| compound | symmetry | case | theory | average volume per atom [A^3/atom] | measured |
|---|---|---|---|---|---|
| boron nitride | F-43m | -1.2% strain applied along the [110] axis | TPSS | 5.9 | unstrained BN (F-43m): volume = 5.91 Å³/atom (diffraction) |
| B2NP | Cm | +0.75% uniaxial strain along [010] | PET-OMat-S+D3(BJ) (machine-learned potential) | 9.5 | - |
| carbon dioxide | I-42d | - | MACE-MPA-0 (machine-learned potential) | 8.0 | CO2 (Pa-3): volume = 14.82 Å³/atom (150 K, diffraction) |
| rocksalt tin arsenide | Fm-3m | at p = 4.5 GPa | GGA-PBEsol | 22.1 | - |
| L12 scandium trialuminide | - | -4.5% biaxial strain parallel to (110) | r2SCAN meta-GGA | 15.9 | - |
| ZrWAlC | P-6m2 | - | r2SCAN meta-GGA | 15.0 | - |
| L12 trinickel silicide | - | -0.8% strain applied along the [111] axis | GFN1-xTB (tight binding) | 12.6 | - |
| Au₂Na | Fd-3m | - | PET-OMAD-S (machine-learned potential) | 19.7 | volume = 20.16 Å³/atom (diffraction) |
| zinc-blende GaSb | F-43m | - | LAK | 30.7 | - |
| TaNbRu₂ | P4/mmm | - | DFT-LDA | 15.3 | - |
| half-Heusler LuNiSb | F-43m | - | GGA-PBEsol | 19.7 | volume = 20.04 Å³/atom (diffraction) |
| HfRh3 | Pm-3m | -1.2% biaxial strain in the (001) plane | r2SCAN meta-GGA | 14.8 | unstrained HfRh3 (Pm-3m): volume = 14.96 Å³/atom (diffraction) |
| rutile SnO2 | P42/mnm | - | PET-MAD-S 1.6+D3(BJ) (machine-learned potential) | 12.0 | volume = 11.91 Å³/atom (diffraction) |
| rock-salt BaTe | Fm-3m | +1.5% uniaxial strain along [001] | PBE+D3(BJ) | 43.0 | unstrained BaTe (Fm-3m): volume = 42.62 Å³/atom (diffraction) |
| ZrCu | P4/nmm | - | rev-vdW-DF2 | 17.3 | - |
| CaGa2 | P63/mmc | - | GGA-PBE | 21.6 | - |